Simulation summary

compound & space group & functional & remark & result & measured \\
\hline
rock salt NaBr & Fm-3m, #225 & optB88-vdW & - & isotropic modulus of rigidity 13.5 GPa; effective isotropic Young modulus Y 33.7 GPa; isotropic Poisson's ratio 0.252; elastic tensor component C11 49.1 GPa; elastic tensor component C12 9.4 GPa; elastic tensor component C13 9.4 GPa & shear modulus 11.41 GPa (rock salt, 300 K, Hill average of single-crystal constants, ultrasonic pulse), Young's modulus 29 GPa, Poisson's ratio 0.27 (single crystal, 300 K, isotropic average of handbook single-crystal elastic constants), C11 40.37 GPa (NaCl type, single crystal, 298 K, adiabatic), C12 10.01 GPa (300 K) \\
rock-salt AgCl & Fm-3m & revTPSS & - & isotropic modulus of rigidity 5.64 GPa; effective isotropic Young modulus Y 16.3 GPa; isotropic Poisson's ratio 0.445; elastic tensor component C11 71.1 GPa; elastic tensor component C12 38.8 GPa; elastic tensor component C13 38.8 GPa & shear modulus 7.94 GPa (rock salt, 295 K, Hill average of single-crystal elastic constants, ultrasonic pulse), Young's modulus 20 GPa, Poisson's ratio 0.4 (face centered cubic), C11 60.1 GPa (NaCl type, single crystal, 298 K), C12 36.11 GPa (NaCl type, single crystal, 300 K) \\
delafossite CuCrO2 & - & optB88-vdW & - & isotropic modulus of rigidity 53.0 GPa; effective isotropic Young modulus Y 143 GPa; isotropic Poisson's ratio 0.346; elastic tensor component C11 199 GPa; elastic tensor component C12 73.6 GPa; elastic tensor component C13 138 GPa & C11 242 GPa (experimental value quoted from Aktas et al.) \\
Ge & - & DFT-HSE06 & - & isotropic modulus of rigidity 56.1 GPa; effective isotropic Young modulus Y 134 GPa; isotropic Poisson's ratio 0.195; elastic tensor component C11 128 GPa; elastic tensor component C12 45.5 GPa; elastic tensor component C13 45.5 GPa & shear modulus 53 GPa, Young's modulus 130.3 GPa (cubic, 298 K), Poisson's ratio 0.28, C11 129 GPa (cubic, single crystal, 298 K), C12 48 GPa (diamond) \\
AlSb & - & vdW-DF3-opt2 & - & isotropic modulus of rigidity 29.3 GPa; effective isotropic Young modulus Y 73.8 GPa; isotropic Poisson's ratio 0.261; elastic tensor component C11 78.3 GPa; elastic tensor component C12 38.1 GPa; elastic tensor component C13 38.1 GPa & shear modulus 31.1 GPa (zincblende, isotropic polycrystal average), Young's modulus 83 GPa (polycrystal, 298 K), Poisson's ratio 0.26 (polycrystal, 298 K), C11 87.69 GPa (single crystal, 298 K), C12 44.29 GPa (sphalerite, 300 K, ultrasonic wave propagation) \\
skutterudite PrRu4P12 & - & DFT-r2SCAN & - & isotropic modulus of rigidity 111 GPa; effective isotropic Young modulus Y 275 GPa; isotropic Poisson's ratio 0.238; elastic tensor component C11 319 GPa; elastic tensor component C12 102 GPa; elastic tensor component C13 102 GPa & - \\
szomolnokite (FeSO4·H2O) & - & r2SCAN+D3 & D3 may have made this false & isotropic modulus of rigidity 25.5 GPa; effective isotropic Young modulus Y 66.4 GPa; isotropic Poisson's ratio 0.300; elastic tensor component C11 131 GPa; elastic tensor component C12 62.0 GPa; elastic tensor component C13 37.2 GPa & - \\
Pd & - & r2SCAN+D3 & - & isotropic modulus of rigidity 62.9 GPa; effective isotropic Young modulus Y 170 GPa; isotropic Poisson's ratio 0.356; elastic tensor component C11 251 GPa; elastic tensor component C12 170 GPa; elastic tensor component C13 170 GPa & shear modulus 48 GPa (polycrystal, 298 K), Young's modulus 117 GPa (cold worked), Poisson's ratio 0.39 (fcc, 298 K, annealed), C11 234.1 GPa (0 K, low-temperature limit), C12 176.04 GPa (fcc, single crystal, 300 K, adiabatic) \\
C15 CaAl2 & Fd-3m & DFT-HSE06 & - & isotropic modulus of rigidity 43.0 GPa; effective isotropic Young modulus Y 103 GPa; isotropic Poisson's ratio 0.203; elastic tensor component C11 118 GPa; elastic tensor component C12 28.4 GPa; elastic tensor component C13 28.4 GPa & Young's modulus 85.5 GPa (nanoindentation), C11 97 GPa \\
Mn3Al2Si3O12 & Ia-3d, #230 & MS2 & - & isotropic modulus of rigidity 90.8 GPa; effective isotropic Young modulus Y 233 GPa; isotropic Poisson's ratio 0.281; elastic tensor component C11 302 GPa; elastic tensor component C12 114 GPa; elastic tensor component C13 114 GPa & shear modulus 96.3 GPa (spessartite, garnet, single crystal, 298 K, 95 mol% spessartite), Poisson's ratio 0.274 (garnet, 298 K, Hill average from single-crystal constants, resonance), C11 309.5 GPa (spessartite, garnet, single crystal, 298 K, 95 mol% spessartite), C12 114 GPa (295 K, Brillouin scattering) \\
chalcopyrite CuGaSe2 & - & BLYP & - & isotropic modulus of rigidity 27.2 GPa; effective isotropic Young modulus Y 68.8 GPa; isotropic Poisson's ratio 0.267; elastic tensor component C11 72.6 GPa; elastic tensor component C12 37.4 GPa; elastic tensor component C13 37.5 GPa & - \\
GdAlO3 perovskite & - & rev-vdW-DF2 & - & isotropic modulus of rigidity 114 GPa; effective isotropic Young modulus Y 286 GPa; isotropic Poisson's ratio 0.252; elastic tensor component C11 287 GPa; elastic tensor component C12 119 GPa; elastic tensor component C13 118 GPa & shear modulus 120 GPa (perovskite, isotropic aggregate) \\
galenobismutite (PbBi2S4) & - & optB86b-vdW & - & isotropic modulus of rigidity 26.7 GPa; effective isotropic Young modulus Y 68.7 GPa; isotropic Poisson's ratio 0.284; elastic tensor component C11 78.6 GPa; elastic tensor component C12 35.7 GPa; elastic tensor component C13 31.0 GPa & - \\
V6O13 & C2/m & DFT-PBEsol & - & isotropic modulus of rigidity 71.2 GPa; effective isotropic Young modulus Y 189 GPa; isotropic Poisson's ratio 0.328; elastic tensor component C11 285 GPa; elastic tensor component C12 176 GPa; elastic tensor component C13 98.1 GPa & - \\
LaRu4Sb12 & Im-3, #204 & r2SCAN+D3 & - & isotropic modulus of rigidity 58.2 GPa; effective isotropic Young modulus Y 148 GPa; isotropic Poisson's ratio 0.273; elastic tensor component C11 218 GPa; elastic tensor component C12 54.6 GPa; elastic tensor component C13 54.6 GPa & C11 167.6 GPa (single crystal, 77 K, ultrasound) \\
rock-salt RbF & Fm-3m & B3LYP & - & isotropic modulus of rigidity 13.9 GPa; effective isotropic Young modulus Y 35.4 GPa; isotropic Poisson's ratio 0.272; elastic tensor component C11 51.4 GPa; elastic tensor component C12 13.1 GPa; elastic tensor component C13 13.1 GPa & shear modulus 12.7 GPa, Young's modulus 33.35 GPa (NaCl structure, polycrystal, 298 K, Voigt-Reuss-Hill average of single-crystal constants, from single-crystal elastic constants), Poisson's ratio 0.276 (298.15 K), C11 55.09 GPa (NaCl type, single crystal, 300 K, adiabatic), C12 12.5 GPa (rock salt, single crystal) \\
Ti5Si3 & P63/mcm, #193 & AM05 & - & isotropic modulus of rigidity 102 GPa; effective isotropic Young modulus Y 249 GPa; isotropic Poisson's ratio 0.224; elastic tensor component C11 303 GPa; elastic tensor component C12 120 GPa; elastic tensor component C13 58.0 GPa & shear modulus 96 GPa (single crystal, Hill average of elastic constants measured by resonance), Young's modulus 225 GPa (Mn5Si3 type), Poisson's ratio 0.22 (hexagonal D88 (Mn5Si3 type), single crystal, derived from measured single-crystal elastic constants), C11 285 GPa (hexagonal Ti5Si3, 298 K), C12 106 GPa (single crystal, rectangular parallelepiped resonance), C13 53 GPa \\
zinc blende BAs & - & optB88-vdW & - & isotropic modulus of rigidity 125 GPa; effective isotropic Young modulus Y 284 GPa; isotropic Poisson's ratio 0.136; elastic tensor component C11 265 GPa; elastic tensor component C12 62.6 GPa; elastic tensor component C13 62.6 GPa & shear modulus 128 GPa (zincblende, single crystal, averaged), Young's modulus 388 GPa (cubic, single crystal), Poisson's ratio 0.22 (cubic), C11 285 GPa (zinc blende, single crystal, surface acoustic waves and picosecond ultrasonics), C12 79.5 GPa (cubic, single crystal, 298 K) \\
L12 NbRh3 & - & r2SCANh & - & isotropic modulus of rigidity 168 GPa; effective isotropic Young modulus Y 422 GPa; isotropic Poisson's ratio 0.254; elastic tensor component C11 457 GPa; elastic tensor component C12 200 GPa; elastic tensor component C13 200 GPa & - \\
yttrium aluminum garnet (Y3Al5O12) & - & rev-vdW-DF2 & - & isotropic modulus of rigidity 106 GPa; effective isotropic Young modulus Y 265 GPa; isotropic Poisson's ratio 0.251; elastic tensor component C11 315 GPa; elastic tensor component C12 108 GPa; elastic tensor component C13 108 GPa & shear modulus 113 GPa, Young's modulus 280 GPa (garnet, cubic), Poisson's ratio 0.25 (single crystal), C11 333 GPa (cubic), C12 106.4 GPa (cubic, single crystal, 298 K) \\
wulfenite (PbMoO4) & - & rVV10 & - & isotropic modulus of rigidity 26.7 GPa; effective isotropic Young modulus Y 71.6 GPa; isotropic Poisson's ratio 0.340; elastic tensor component C11 111 GPa; elastic tensor component C12 68.8 GPa; elastic tensor component C13 54.7 GPa & shear modulus 24.5 GPa (wulfenite, single crystal, 298 K, isotropic average), Young's modulus 66 GPa, Poisson's ratio 0.35, C11 108 GPa (experiment of Gabrielyan 1975), C12 68 GPa (wulfenite, 298 K), C13 52.8 GPa (single crystal) \\
NaBH4 & P42/nmc & r2SCAN+rVV10 & - & isotropic modulus of rigidity 13.3 GPa; effective isotropic Young modulus Y 33.7 GPa; isotropic Poisson's ratio 0.266 & - \\
permingeatite (Cu3SbSe4) & - & vdW-DF2 & - & isotropic modulus of rigidity 15.6 GPa; effective isotropic Young modulus Y 42.0 GPa; isotropic Poisson's ratio 0.348; elastic tensor component C11 60.3 GPa; elastic tensor component C12 39.2 GPa; elastic tensor component C13 38.9 GPa & shear modulus 19 GPa (298 K), Young's modulus 53 GPa (298 K), Poisson's ratio 0.3 (polycrystal, 96.6% dense, 295 K, from measured sound velocities) \\
benitoite-type BaTiSi3O9 & - & MS2 & - & isotropic modulus of rigidity 60.7 GPa; effective isotropic Young modulus Y 155 GPa; isotropic Poisson's ratio 0.280; elastic tensor component C11 192 GPa; elastic tensor component C12 66.9 GPa; elastic tensor component C13 82.1 GPa & - \\